Calculated properties

Na2Zn2CSe [P4mm], +1.2% strain applied along the [001] axis by DFT (PBEsol) → m_e* 0.12 m0
AlWMo2 [P2/m], biaxially strained by -1.6% in the (100) plane by SCAN → DOS near E_F (about ±0.2 eV) 0.643 states/eV per atom, average v_F 4.407 10⁵ m/s
Pb2TiSnO6 [P4/mmm] by PBE+U → m_e* 0.30 m0
Zr2Pt3S2Se8 [P-3m1] by GFN1-xTB (tight binding) (remark: doubtful: it relaxed to a cell whose proportions differ from the given one's by over 8%) → calculated E_gap 0.00 eV
BaSrTi2O6 [P4/mmm] by DFT (r2SCAN) → m_e* 0.62 m0
In4PN3 [P-43m] by optB86b-vdW → ΔH_f 0.05 eV/atom
TaW6 [Fmmm], biaxially strained by +1% in the (010) plane by EAM (force field) → E_strain 5.055 meV atom⁻¹, avg. in-plane stress (+ = tension) 4.930 GPa
Ga2PAs [Pmm2] by DFT-LDA → energy relative to the Pm ordering with 56% unlike pairs 2.027 meV atom⁻¹
TiScO3 [P3m1], at 5 gigapascals by DFT (PBE) → DOS near E_F (about ±0.2 eV) 0.408 states/eV per atom, electron spin polarization in an energy window around E_F 96.45 %, maximum spin magnetic moment on a single atom 0.843 μ_B
HfMoN2 [P-3m1], -1% biaxial strain in the (11-20) plane by PET-MAD-S 1.6 (machine-learned potential) → E_strain 3.957 meV atom⁻¹, avg. in-plane stress (+ = tension) -5.575 GPa
SnSi3 [P3m1], +0.8% biaxial strain in the (0001) plane by PET-OMAD-S (machine-learned potential) → E_strain 1.345 meV atom⁻¹, avg. in-plane stress (+ = tension) 1.160 GPa
Cs2RbNi2F7 [I4/mmm] by PBE+U → ΔH_f -2.68 eV/atom
GaAlO3 [R3c], -0.5% biaxial strain in the (0001) plane by DFT (r2SCAN) → hole conductivity effective mass (directional harmonic mean) 1.460 m0
zinc-blende SiGe, biaxially strained by +1.6% in the (001) plane by DFT (PBE) → calculated E_gap 0.30 eV [measured: Si0.5Ge0.5 (alloy, amorphous): optical gap = 1.43 eV (film, hydrogenated a-Si,Ge:H, about 50 at.% Ge, magnetron sputtered, Tauc plot)]
InAlSb2 [P3m1] by PET-OMAD-S (machine-learned potential) → lowest Γ-point phonon frequency excluding acoustic modes (imaginary reported as negative) 39.67 1/cm
hcp Mg, biaxially strained by -2.4% in the (11-20) plane by DFT (r2SCAN) → calculated E_gap 0.00 eV [measured: unstrained Mg (P63/mmc): band gap = 0 eV (a metal, no gap)]
Ta2SiGe3 [Amm2] by PET-OMat-S (machine-learned potential) (remark: without LO-TO splitting) → top zone-centre optical mode 277 1/cm
3C-SiC [F-43m], +4.5% shear strain between [001] and [110] by DFT (PBE) → E_strain 15.96 meV atom⁻¹, shear stress σ_s 10.81 GPa
shandite-type Ni3Tl2S2, biaxially strained by +3% in the (10-10) plane by PET-OMAD-S (machine-learned potential) → E_strain 8.214 meV atom⁻¹, avg. in-plane stress (+ = tension) 2.424 GPa
Sc2ZnGeO6 [P-6m2] by DFT (PBEsol) → m_e* 0.41 m0
CoPd [P3m1], FM by DFT (PBEsol) → DOS near E_F (about ±0.2 eV) 1.151 states/eV per atom, electron spin polarization in an energy window around E_F -60.36 %, maximum spin magnetic moment on a single atom 1.950 μ_B [measured: CoPd (phase not stated): ordered moment = 2 μB (for Co, neutron diffraction)]
orthorhombic Sb2Se3, biaxially strained by +2% in the (100) plane by MACE-MPA-0+D3(BJ) (machine-learned potential) → E_strain 3.905 meV atom⁻¹, avg. in-plane stress (+ = tension) 1.118 GPa
Sr2TiNbO6 [P4/mmm], -0.8% strain applied along the [100] axis by MACE-MPA-0 (machine-learned potential) → E_strain 0.760 meV atom⁻¹, applied uniaxial stress (σ > 0 for tension) -2.375 GPa
C15 CaAl2 [Fd-3m], at 2 GPa by CHGNet 0.3.0 (machine-learned potential) → cell volume per atom 20.7 Å3/atom [measured: CaAl2 (Fd-3m) at ambient pressure: volume = 21.49 Å³/atom (diffraction)]
cubic GaAs, biaxially strained by -1% in the (110) plane by HSE06@PBE → calculated E_gap 1.33 eV [measured: unstrained GaAs (F-43m): band gap = 1.43 eV (bulk)]
MoS2, ultrathin sheet, under an in-plane biaxial strain of +1.2% by DFT (PBE) → ionization energy 5.86 eV
HfZr3Si4O4 [I4mm] by DFT (PBEsol) → DOS near E_F (about ±0.4 eV) 0.134 states/eV per atom
TaNbO5 [Pmc21], -1.5% biaxial strain in the (001) plane by DFT (r2SCAN) → cell volume per atom 16.7 Å3/atom
Ba2Ti2N3F3 [Cm] by DFT-LDA (remark: doubtful: it includes the strain energy of another functional's geometry) → ΔH_f -2.36 eV/atom
KLaHfTiO6 [F-43m], at 6 gigapascals by rSCAN → calculated E_gap 2.91 eV
Sr2HfSnO6 [I4/m] by DFT-LDA (remark: doubtful) → m_e* 0.49 m0
fcc Pd by GFN1-xTB (tight binding) → G_VRH 8.16 GPa, polycrystalline Young's modulus (Hill) 24.04 GPa, elastic stiffness coefficient c11 151.7 GPa, elastic stiffness coefficient c12 149.2 GPa, elastic stiffness coefficient c44 21.65 GPa [measured: shear modulus = 48.3 GPa, Young's modulus = 123 GPa (polycrystal, 293 K), C11 = 227 GPa (single crystal), C12 = 177.1 GPa (single crystal, 293 K, ultrasonic), C44 = 71.37 GPa (single crystal, 293 K, ultrasonic)]